| Formula | Symmetry | Case | measured | Theory | Remark | Result |
|---|---|---|---|---|---|---|
| ZrN | P6<sub>3</sub>/mmc | starting from the NiAs-type structure | - | r2SCAN | - | DOS within ~0.4 eV of E<sub>F</sub> 0.327 states/eV per atom |
| SnMoTe<sub>4</sub> | P2<sub>1</sub>/m | - | - | r2SCAN+rVV10 | - | DOS within ~0.4 eV of E<sub>F</sub> 0.556 states/eV per atom |
| ordered Zr<sub>0.125</sub>Ti<sub>0.875</sub>N | C2/m | - | - | rSCAN | - | DOS within ~0.4 eV of E<sub>F</sub> 0.390 states/eV per atom |
| TaW<sub>4</sub>GeSi<sub>9</sub> | I4mm | - | - | PBE | - | DOS within ~0.4 eV of E<sub>F</sub> 0.198 states/eV per atom |
| TaRuSi | Ima2 | +1% biaxial strain in the (001) plane | - | r2SCAN | - | DOS within ~0.4 eV of E<sub>F</sub> 0.651 states/eV per atom; ΔE vs. the undeformed cell 3.360 meV atom⁻¹; mean in-plane stress σ<sub>∥</sub> (positive = tensile) 3.747 GPa |
| LiTi<sub>8</sub>O<sub>13</sub> | R-3 | - | - | GFN1-xTB (tight binding) | - | DOS within ~0.4 eV of E<sub>F</sub> 0.998 states/eV per atom |
| HfTa<sub>3</sub>O<sub>8</sub> | P4/mmm | - | - | rSCAN | doubtful | DOS within ~0.4 eV of E<sub>F</sub> 0.748 states/eV per atom |
| NbW<sub>3</sub>S<sub>8</sub> | P-6m2 | ε<sub>biax</sub> = -1% in the (0001) plane | - | PBE+D3(BJ) | - | DOS within ~0.4 eV of E<sub>F</sub> 0.189 states/eV per atom; ΔE vs. the undeformed cell 3.378 meV atom⁻¹; mean in-plane stress σ<sub>∥</sub> (positive = tensile) -2.965 GPa |
| Ta<sub>2</sub>Si<sub>2</sub>CGe<sub>3</sub> | Cmm2 | at the lattice parameters of Pb<sub>2</sub>Si<sub>2</sub>CGe<sub>3</sub> | - | LDA | - | DOS within ~0.4 eV of E<sub>F</sub> 0.558 states/eV per atom |
| Ru2CoNiSi8 | P4mm | at 12 GPa | - | SCAN | - | DOS within ~0.4 eV of E<sub>F</sub> 0.350 states/eV per atom |
| W<sub>2</sub>Nb<sub>2</sub>SeTe<sub>7</sub> | P3m1 | - | - | vdW-DF2 | doubtful | DOS within ~0.4 eV of E<sub>F</sub> 0.468 states/eV per atom |
| NbWMo<sub>2</sub>S<sub>8</sub> | Pmm2 | P = 6 GPa | - | GFN1-xTB (tight binding) | - | DOS within ~0.4 eV of E<sub>F</sub> 0.310 states/eV per atom |
| Be2NiCdAl2 | Pm | at 12 GPa | - | RPBE | - | DOS within ~0.4 eV of E<sub>F</sub> 0.356 states/eV per atom |
| TaNbC | P3m1 | +2.4% axial strain in the [1-100] direction | - | PBE | - | DOS within ~0.4 eV of E<sub>F</sub> 0.384 states/eV per atom; ΔE vs. the undeformed cell 8.118 meV atom⁻¹; uniaxial normal stress (compression negative) 7.650 GPa |
| WNbSi<sub>4</sub> | I4<sub>1</sub>/amd | - | - | PBEsol | - | DOS within ~0.4 eV of E<sub>F</sub> 0.269 states/eV per atom |
| NbMoSe<sub>4</sub> | Pmma | P = 2 GPa | - | LDA | doubtful | DOS within ~0.4 eV of E<sub>F</sub> 0.510 states/eV per atom |
| Mo1 Pt4 Ru1 Si6 | Pm, No. 6 | applied [010]–[001] shear of +2.25% | - | PBEsol | - | DOS within ~0.4 eV of E<sub>F</sub> 0.288 states/eV per atom; ΔE vs. the undeformed cell 2.881 meV atom⁻¹; shear component of the stress tensor 2.848 GPa |
| Hf<sub>2</sub>Ti<sub>2</sub>AlN<sub>3</sub> | P6<sub>3</sub>/mmc | ε<sub>biax</sub> = -1% in the (0001) plane | - | r2SCAN | - | DOS within ~0.4 eV of E<sub>F</sub> 0.253 states/eV per atom; ΔE vs. the undeformed cell 3.345 meV atom⁻¹; mean in-plane stress σ<sub>∥</sub> (positive = tensile) -4.289 GPa |
| PtPdSi2 | Pmc21 | - | - | PBE | - | DOS within ~0.4 eV of E<sub>F</sub> 0.271 states/eV per atom; total-energy difference E − E(ordered P21/m) 12.46 meV atom⁻¹ |
| Nb<sub>4</sub>Pd<sub>3</sub>P<sub>8</sub> | P-4m2 | P = 9 GPa | - | PBE | - | DOS within ~0.4 eV of E<sub>F</sub> 0.403 states/eV per atom |
| Li<sub>3</sub>Fe<sub>3</sub>PdO<sub>8</sub> | R-3m | - | - | LDA | - | DOS within ~0.4 eV of E<sub>F</sub> 0.649 states/eV per atom; DOS spin polarization near E<sub>F</sub> -3.60 %; highest spin magnetic moment among all atomic sites 3.735 Bohr magnetons |
| HfNbAlC | P6<sub>3</sub>mc | - | - | PBE | - | DOS within ~0.4 eV of E<sub>F</sub> 0.322 states/eV per atom |
| ordered PdSi<sub>0.25</sub>Ge<sub>0.75</sub> | P2<sub>1</sub>/m | P = 3 GPa | - | PBE | - | DOS within ~0.4 eV of E<sub>F</sub> 0.278 states/eV per atom |
| D03 Fe3Ga | Fm-3m | spins ferromagnetic | Fe3Ga (Fm-3m): ordered moment = 1.7 μB (for Fe) | TPSS | - | DOS within ~0.4 eV of E<sub>F</sub> 0.913 states/eV per atom; DOS spin polarization near E<sub>F</sub> -35.42 %; highest spin magnetic moment among all atomic sites 2.349 Bohr magnetons |